Formula  Symmetry  Case  experiment  Method  Remark  Result
Cl3OP  Pmn21  -  -  rev-vdW-DF2  -  conduction-band effective mass 1.21 m_e
scheelite-type yttrium orthovanadate  -  -  YVO4 (tetragonal, I41/amd): refractive index = 2.1 (single crystal, average index)  HSE06+BSE  -  EB of the lowest-lying direct exciton 1.040 eV; energy of the first bright exciton 3.816 eV; n(589 nm) with excitonic effects 2.257
Al4SiC4  P63mc  -  smallest direct gap = 3.2 eV (hexagonal wurtzite-type Al4SiC4, phase modulated spectroscopic ellipsometry)  TASK  -  calculated Eg^dir 2.439 eV
FeNi9Zr2  P4/mmm  -  -  LDA  -  density of states N(E) averaged over approximately EF ± 0.4 eV 0.548 states/eV per atom; spin polarization ratio near the Fermi energy -21.50 %; max. atomic spin moment ms 3.023 μB
ClHfI3  P63mc  -  -  HSE06+D3  doubtful: two programs disagree under rev-vdW-DF2  a 8.949 Å; c 7.104 Å
MnCl3 (manganese(III) chloride)  R-3  -  -  LDA+U  -  magnetic moment 1.00 μB/atom
Sc2O3 (scandium oxide)  Pbcn  -  Sc2O3 (Ia-3): formation enthalpy = -1908 kJ/mol  r²SCAN  -  E_f -3.80 eV atom⁻¹
CuMoPdPt  F-43m  -  -  RPA@PBEsol  doubtful: it includes the strain energy of another functional's geometry  E_f 0.04 eV atom⁻¹
As2SbSn4  P1  -  -  HSE12s  doubtful: it includes the strain energy of another functional's geometry  energy relative to the I-42m ordering 14.69 meV/atom
F6LiRbTi  P312  -  -  vdW-DF-C09  -  cell volume per atom 15.8 Å3/atom
Al8CaY3  R3m  -  -  GGA-PBEsol  -  density of states N(E) averaged over approximately EF ± 0.4 eV 0.543 states/eV per atom
ordered Hg0.25Zn0.75S  P3m1  +2% (0001) biaxial strain, out-of-plane dimension fixed  -  GGA-PBEsol  doubtful  static εr 11.9
AuSb2Si4  C2/m  -  -  GGA-PBEsol  -  density of states N(E) averaged over approximately EF ± 0.2 eV 0.353 states/eV per atom
Al3CuPt  I4mm  -  -  GGA-PBEsol  -  cell volume per atom 14.3 Å3/atom
AgBaFTe  P4/nmm  -  -  GGA-PBEsol  -  crystallographic density Dx 6.830 g cm⁻³; mean nearest-neighbor separation 2.747 Å; a 4.486 Å; c 9.466 Å; average of the 4 shortest interatomic distances from the Ba site 2.647 Å
IrO4W  Cmmm  (100) in-plane biaxial strain of +1%  -  PET-OMAD-S (machine-learned potential)  -  cell volume per atom 11.1 Å3/atom
X2-scandium oxyorthosilicate  -  -  -  evGW0@r2SCAN  -  calculated band gap Eg 7.62 eV
Ag3Co3W2  Amm2  shear strain of +1.5% between the [100] and [001] directions  -  EAM (force field)  doubtful: the cells may differ in a second way, such as a distortion that only some of them made, so their differences needn't come from the stated change  strain-induced change in total energy -26.92 meV/atom; shear stress -3.120 GPa
L12 trinickel aluminide  -  -  bulk modulus = 173.9 GPa (single crystal)  GGA-PBEsol  -  K0 204 GPa
FeInMn6O2  Fm-3m  -  -  LDA+U  -  density of states N(E) averaged over approximately EF ± 0.2 eV 0.579 states/eV per atom; spin polarization ratio near the Fermi energy -24.05 %; max. atomic spin moment ms 4.052 μB
NiPtSi4Zr2  Pm  -  -  revTPSS  -  calculated band gap Eg 0.00 eV
C6H6In2F2O4  P-1  -  -  rVV10  -  conduction-band effective mass 0.97 m_e
K2PdS2  Immm  -  -  GGA-PBEsol  -  cell volume per atom 23.6 Å3/atom
Au2CuSn  R3m  -  -  SevenNet-0 (machine-learned potential)  -  lowest ω_opt(Γ) (< 0 if imaginary) 59.32 1/cm
NaCrS2  P-3m1  -  -  r²SCAN  -  magnetic moment 0.75 μB/atom
BFe2Ni  I-4  uniaxial ε_[100] = +4.5%, ε⊥ = 0  -  HSE  -  magnetic moment 1.60 μB/atom
CaCs2S4Zn2  C2/m  -  -  HSE  without LO-TO splitting  maximum zone-center phonon frequency (no LO-TO splitting) 317 1/cm
AgF6Na2Tl  R3  -3% (11-20) biaxial strain, out-of-plane dimension fixed  -  GGA-PBEsol  doubtful  hole effective mass (harmonic mean over directions) 6.625 m_e
HgTe (mercury telluride)  P63/mmc  -  -  WC  doubtful  mean Fermi velocity ⟨vF⟩ 3.300 10⁵ m/s
Mo2CrNbN4  P-3m1  -  -  r2SCAN+rVV10  -  E_f -0.74 eV atom⁻¹
AuTl  Pnma  -  -  r²SCAN  -  crystallographic density Dx 13.88 g cm⁻³; mean nearest-neighbor separation 2.896 Å; a 8.159 Å; cell parameter along the b axis 4.031 Å; c 5.842 Å; first-shell ⟨d⟩ at the Tl site 3.114 Å
Ca6OY2  Fm-3m  with the lattice vectors of Ca6Sc2O  -  HISS  -  calculated band gap Eg 0.00 eV